Computed values

crystal, space group, case, functional, remark, result, experiment
Sn3S4Se2, C2/m, -, PET-MAD-S 1.6+D3(BJ) (machine-learned potential), -, Voigt–Reuss–Hill shear modulus 20.06 GPa; Hill-averaged Young's modulus 51.04 GPa; Poisson's ratio νH in the Hill approximation 0.272, -
rhombohedral YAgF4, No. 166, -, DFT-PBE, -, atomic volume 15 Å³ per atom, -
triclinic ordered Ta0.5Nb2.5CN2, No. 1, "v(Nb)× (site 3 of 5), supercell size: 24 atoms, reference: pure elements", DFT-PBEsol, -, defect formation enthalpy ΔHf 3.1 eV, -
orthorhombic TlZn, No. 38, -, DFT-PBEsol, -, ρ 9.945 g/cm³; ⟨dNN⟩ 2.909 angstrom; average distance between Tl and its 12 nearest neighbours 3.217 angstrom; average distance between Zn and its 12 nearest neighbours 3.217 angstrom, -
cubic Na3Ag5Se4, No. 215, -, PET-MAD-S 1.6 (machine-learned potential), -, atomic volume 23 Å³ per atom, -
4H-zinc monosulfide, -, "In(Zn) (site 2 of 2), 25% In-doped", DFT-HSE06, doubtful, net spin magnetization integrated over the cell 0.250 μB; maximum site-projected spin moment 0.052 μB, -
trigonal Mo2WS5Se, No. 156, "vanadium-on-tungsten substitution, 1-in-4 replacement", optB88-vdW, doubtful: it includes the strain energy of another functional's geometry, ΔE_sub -0.3 eV, -
monoclinic Sn3Ge6Se2S4Te3, No. 8, -, DFT (LDA), doubtful: it includes the strain energy of another functional's geometry, energy relative to the composition-weighted average of SnGe2Se2Te and SnGe2S2Te in their P3m1 forms 3.908 meV per atom, -
rutile GeO2, P42/mnm, "neutral O vacancy, 24-atom cell, Ge-rich", PBE+D3(BJ), doubtful: it includes the strain energy of another functional's geometry, defect formation enthalpy ΔHf 1.9 eV, -
rhombohedral ordered ZnGa0.5Al1.5O4, No. 166, "v(Zn)×, supercell size: 28 atoms, reference: pure elements", DFT-PBEsol, -, defect formation enthalpy ΔHf 6.5 eV, -
(111) cubic gold surface, No. 225, t_film = 7.2 Å, DFT-PBE, -, vacuum work function 5.2 eV, work function = 5.31 eV ((111) face)
rhombohedral Li2CdSiGe2, No. 160, "Ge(Si)×, supercell size: 24 atoms, reference: pure elements", RPBE, doubtful: it includes the strain energy of another functional's geometry, defect formation enthalpy ΔHf -0.3 eV, -
1T-platinum(IV) selenide, -, "atomically thin sheet, 1L nanosheet", optB88-vdW, doubtful: it includes the strain energy of another functional's geometry, enthalpy of formation -0.3 eV per atom, -
(010) orthorhombic YScInN3 surface, No. 44, t_film = 9.5 Å, DFT-PBE, -, ⟨dNN⟩ 2.279 angstrom; slab thickness d between the centres of the outermost atoms 7.135 angstrom; minimum nearest-neighbour distance 2.198 angstrom, -
rhombohedral ordered Sn0.5Ge0.25Si0.25, No. 160, "In(Ge), 14.3% In-doped", DFT (LDA), -, average DOS within approximately ±0.4 eV of the Fermi level 0.171 states/eV per atom, -
(10-10) trigonal Ti2InN3 surface, No. 164, t_film = 10.6 Å, DFT-PBEsol, -, vacuum work function 3.7 eV, -
(110) xenotime yttrium(III) phosphate surface, -, t_film = 12.2 Å, r2SCAN+rVV10, -, CBM depth below vacuum 2.2 eV, -
GeSiO4, Cmmm, "neutral Ge vacancy, 24-atom cell", DFT-PBEsol, doubtful: the cell isn't fully relaxed, calculated width of the largest electronic gap close to EF 3.436 eV; calculated energy gap between occupied and unoccupied states 0.000 eV, -
(100) ferroelectric orthorhombic zirconium(IV) oxide surface, -, t_film = 7.9 Å, DFT-PBEsol, doubtful: a label or description may not fit the structure that was computed, CBM depth below vacuum 3.8 eV, ZrO2 (phase not stated): electron affinity = 2.07 eV
(010) orthorhombic TiNb2CN2 surface, No. 44, t_film = 6.5 Å, DFT-PBEsol, -, vacuum work function 3.1 eV, -
BiSbSe3, R3m, -, PBE+D3(BJ), -, wavenumber of the lowest-lying optical phonon at the Brillouin zone centre (negative if imaginary) 48.77 cm-1, -
O'3-NaNiO2, C2/m, -, LDA+U, -, magnetic moment per atom 0.2 μB per atom, -
monoclinic PbSi3C3Sn, No. 6, -, rSCAN, -, average DOS within approximately ±0.4 eV of the Fermi level 0.223 states/eV per atom, -
pyrite-type zinc diselenide, -, -, DFT (LDA), doubtful: it includes the strain energy of another functional's geometry, enthalpy of formation -0.3 eV per atom, -